{"formula": "Sr3H2(BH4)2F2", "sg": "C2/m", "xc": "a calculation of Ce³⁺'s light (PBEsol ΔSCF and a learned potential's force constants)", "Ce³⁺ emission bandwidth at 300 K (each of the two bands) [meV]": 382}
{"formula": "β-SrBr2", "sg": "Fm-3m", "xc": "a calculation of Ce³⁺'s light (PBEsol ΔSCF and a learned potential's force constants)", "Ce³⁺ emission bandwidth at 300 K (each of the two bands) [meV]": 139}
{"formula": "alpha-CaF2", "xc": "a calculation of Ce³⁺'s light (PBEsol ΔSCF and a learned potential's force constants)", "Ce³⁺ emission bandwidth at 300 K (each of the two bands) [meV]": 124}
{"formula": "BrISr", "sg": "Pnma, #62", "xc": "a calculation of Ce³⁺'s light (PBEsol ΔSCF and a learned potential's force constants)", "Ce³⁺ emission bandwidth at 300 K (each of the two bands) [meV]": 275}
{"formula": "SrIF", "sg": "P4/nmm", "xc": "a calculation of Ce³⁺'s light (PBEsol ΔSCF and a learned potential's force constants)", "Ce³⁺ emission bandwidth at 300 K (each of the two bands) [meV]": 148}